At the PW91 level, orthorhombic SnGe3S2Se2 (Imm2, no. 44) (under an applied pressure of 0.5 GPa) shows a theoretical E_gap of 0.36 eV. At the PBEsol level, trigonal Cd3HgTe4 (P3m1, no. 156) shows an average volume per atom of 34.3 Å³/atom. At the SevenNet-l3i5 (machine-learned potential) level, tetragonal PbRuO3 (I4/mcm, no. 140) shows a formation enthalpy of -0.92 eV atom⁻¹. At the MACE-MPA-0 (machine-learned potential) level, NbSnC2 (P-4m2) shows a G_VRH of 32.49 GPa, a VRH-averaged elastic modulus E of 86.84 GPa, an elastic modulus C11 of 145.4 GPa, an elastic modulus C12 of 44.50 GPa, an elastic modulus C13 of 70.15 GPa and an elastic modulus C33 of 136.5 GPa. At the PET-OMat-S (machine-learned potential) level, trigonal AuAl2 (P-3m1, no. 164) shows a K0 of 97 GPa. According to PBEsol, monoclinic Ga5PAs4 (Cm, no. 8) has a theoretical lowest direct band-gap energy E_dir of 0.669 eV. Experimentally, GaP0.2As0.8 (alloy, F-43m) has a band gap of 1.65 eV (300 K, direct, electroreflectance). At the PBE level, B2 NiSi (Pm-3m) shows a K0 of 174 GPa. Measurements on NiSi (Pnma) find a bulk modulus of 165 GPa (powder, 300 K, synchrotron X-ray diffraction in a diamond anvil cell). At the SevenNet-l3i5 (machine-learned potential) level, cubic Fe3NiSi (P213, no. 198) (biaxially strained by +3.6% in the (001) plane) shows a strain energy per atom of 19.87 meV per atom and a mean in-plane stress (negative in compression) of 7.587 GPa. According to PBEsol, cubic AuAgZn2 (Fm-3m, no. 225) has an elastic modulus C44 of 64.41 GPa and a Poisson's ratio (Hill) of 0.405. At the LDA+U level, tetragonal SnCuPF (P4/mmm, no. 123) shows an average volume per atom of 16.3 Å³/atom. According to PET-OMat-S (machine-learned potential), orthorhombic GeSi7 (Amm2, no. 38) has a Debye temperature ΘD from the average sound velocity of 558.4 K. At the r2SCAN level, FeCoPtNi (Pmm2) shows a net spin moment of 1.49 μB/atom. Experiment gives FeCoPtNi (alloy, Fm-3m) a saturation moment per atom of 1.452 μB (50 K, isothermal magnetization). According to PBEsol, cubic Mn5Co3 (Im-3m, no. 229) (remark: doubtful) has an average volume per atom of 11.2 Å³/atom. At the vdW-DF-cx level, hexagonal NbMnPb (P-62m, no. 189) (remark: doubtful: it includes the strain energy of another functional's geometry) shows a formation enthalpy of 0.48 eV atom⁻¹. At the PBEsol level, zinc-blende CdS (remark: without LO-TO splitting) shows a top zone-centre optical mode of 234 cm-1. Experimentally, CdS (F-43m) has a highest zone-centre phonon of 246 cm⁻¹ (film, 4.1 nm, 100 K, in situ resonant Raman). According to PW91, tetragonal SrCaHf2O6 (P4/mmm, no. 123) has an electron band mass of 0.49 m_0. According to r2SCAN, orthorhombic Pb3Ge5 (C222, no. 21) has an average DOS within approximately ±0.2 eV of the Fermi level of 0.459 states/eV per atom. According to AM05, tetragonal Ba2FeNbO6 (P4/mmm, no. 123) (biaxially strained by -1% in the (110) plane) (remark: not the ground state) has an average volume per atom of 13.0 Å³/atom. At the PBEsol level, rhombohedral MgZnO2 (R3m, no. 160) (under biaxial strain of +2.4% in the (0001) plane, other dimensions fixed) (remark: without LO-TO splitting) shows a top zone-centre optical mode of 513 cm-1. At the r2SCAN level, orthorhombic Nb4CN3 (Cmmm, no. 65) shows an average volume per atom of 10.9 Å³/atom. At the PBEsol level, rhombohedral In5Al2P2As5 (R3m, no. 160) (-1% uniaxial strain parallel to [0001]) (remark: doubtful: the gap is so narrow that the bands may be inverted) shows a hole effective mass mh* harmonically averaged over directions of 0.079 m_0. At the PBEsol level, Sr2CaF6 (Immm) shows a static dielectric constant ε0 of 7.9. At the MS2 level, rhombohedral BAlAsSb (R3m, no. 160) (remark: doubtful: it includes the strain energy of another functional's geometry) shows a formation enthalpy of -0.05 eV atom⁻¹. At the WC level, GaAlN2 (P4/mmm) (-1.6% biaxial strain in the (001) plane) shows a theoretical lowest direct band-gap energy E_dir of 2.272 eV.